| Formula | Symmetry | System | experiment | Theory | Result |
|---|---|---|---|---|---|
| In2AlPAs2 | Pm | - | - | r²SCAN | volume 25.6 Å³ per atom |
| Y2TiMoCSi2 | Cm | Cm order with 33% unlike pairs | - | HSE | theoretical band gap Eg 0.00 eV |
| fcc ruthenium metal | - | -1% isotropic strain within the (111) plane | unstrained Ru (P63/mmc): volume = 13.57 Å³/atom (diffraction) | EAM (force field) | volume 14.1 Å³ per atom |
| RuNi2Al3 | P-3m1 | -0.75% biaxial strain in the (11-20) plane | - | HSEsol | theoretical band gap Eg 0.00 eV |